rhombohedral Co3 Cu1 W2 (space group #166)
functional: PET-OMat-S (machine-learned potential)
bulk modulus K: 236 GPa

orthorhombic O1 P1 Si1 V1 (space group #26)
functional: GGA-PBEsol
remark: not the ground state
V/N: 14 Å^3/atom

layered perovskite Sr2MoO4 (space group I4/mmm), +2% uniaxial strain along [001]
functional: CHGNet 0.3.0 (machine-learned potential)
E_strain: 2.218 meV per atom
uniaxial stress σ (positive in tension): 2.474 GPa

orthorhombic Al3 Co1 Ni3 Pt1 (space group #38), biaxially strained by +1.5% in the (010) plane, cell otherwise fixed
functional: r²SCAN
mean density of states in a window of roughly ±0.2 eV centred on EF: 0.607 states/eV per atom
E_strain: 7.397 meV per atom
mean in-plane stress (negative in compression): 6.338 GPa

F (space group Cmce)
functional: HSE06+D3
calculated smallest direct gap: 6.444 eV

rhombohedral Mo3 W4 (space group #166)
functional: HSE
remark: without LO-TO splitting
highest phonon wavenumber at q = 0 (without LO–TO splitting): 236 cm^-1

monoclinic Co2 Mg3 Y2 (space group #12)
functional: GGA-PBEsol
V/N: 20 Å^3/atom

cubic manganese hexafluorotitanate (space group #225), (111) biaxial strain, ε = -0.5%
functional: DD-r2SCANH
calculated band gap Eg: 5.8 eV

ZrTi3Si3Ge (space group Pm), +3.6% shear strain between [100] and [010]
functional: HSE
calculated band gap Eg: 0.0 eV

cubic Au2 Cu1 Sn1 (space group #225)
functional: r²SCAN
enthalpy of formation: 0.0 eV atom⁻¹

LaSb2O4Cl (space group P4/mmm)
functional: HSE
enthalpy of formation: -2.0 eV atom⁻¹

orthorhombic Ag2 Au3 Zn1 (space group #65)
functional: GGA-PBEsol
V/N: 16 Å^3/atom

tetragonal Mo1 Nb1 Pt6 (space group #123), (001) biaxial strain, ε = -1%
functional: GGA-PBEsol
mean density of states in a window of roughly ±0.2 eV centred on EF: 0.988 states/eV per atom
spin polarization around the Fermi energy: 35.60 %
maximum spin magnetic moment on a single atom: 1.419 μB
E_strain: 3.682 meV per atom
mean in-plane stress (negative in compression): -3.709 GPa

orthorhombic lithium tantalate (space group #62), P = 12 GPa
functional: HSE
V/N: 9 Å^3/atom
observed: LiTaO3 (R3c) at ambient pressure: volume = 10.56 Å³/atom (diffraction)

Cs2ScRuO6 (space group Fm-3m)
functional: GGA-PBEsol
V/N: 14 Å^3/atom

trigonal S2 Se5 Te1 Ti4 (space group #156)
functional: optPBE-vdW
reflectance at 589 nm: 31.64 %
n(589 nm): 2.508
absorption index k at 589 nm: 1.539
n(193 nm): 1.039
absorption index k at 193 nm: 1.131